First-principles data

We ran PBE on Tl2SrO2F4 in Ccce and found that its density is 7.22 g/cm³, its energy above competing phases is 14 meV/atom and its cohesive energy is 3.92 eV/atom.
We ran PBEsol on cesium dihydrogen arsenate in Fdd2 and found that its density is 3.63 g/cm³. Measurements on CsH2AsO4 (I-42d) find a density of 3.53 g/cm³ (single crystal).
When aluminum thiophosphate in P222 is calculated with HSE06, the computed least direct gap is 3.86 eV.
We ran r2SCAN on Zr5S9Cl2 in C2/m and found that its magnetic moment is 0.00 μB per atom.
We ran HSE06 on KAu3S2 in P-3m1 and found that its computed least direct gap is 3.08 eV, its density is 6.50 g/cm³ and its energy above competing phases is -6 meV/atom.
We ran r2SCANh on BeClF in P41 and found that its volume is 17.6 Å³ per atom.
When nickel orthotellurate in R3 is calculated with a Pourbaix diagram (r2SCAN+U, with tabulated energies of ions and oxides), the largest share of its atoms other than O and H that dissolve or leave as gas at pH 14 from 0.6 to 1.5 V is 100 %, the volume of the solids with oxygen that it turns into where it is least stable at pH 14 from 0.6 to 1.5 V, over its own is 0.9 and the largest driving force to decompose in water at pH 14 from 0.6 to 1.5 V is 0.09 eV per atom.
We ran r2SCAN on CsSbXeCl6 in F-43m and found that its formation energy is -1.09 eV per atom.
We ran r2SCAN+rVV10 on K2AgFeBr6 in P21/c and found that its computed least direct gap is 0.70 eV.
When Rb2AuInI6 in C2/m is calculated with an optimally tuned hybrid (PBE-based), the tuned share of exact exchange at short range is 44.9 % and the spread of the Wannier function that it's tuned on is 2.37 Å².
When AgSbP2S6 in P-31c is calculated with r2SCAN+rVV10, the magnetic moment is 0.00 μB per atom.
When ErSCl in Pmmn is calculated with PBE, the density is 4.29 g/cm³ and the energy above competing phases is -11 meV/atom.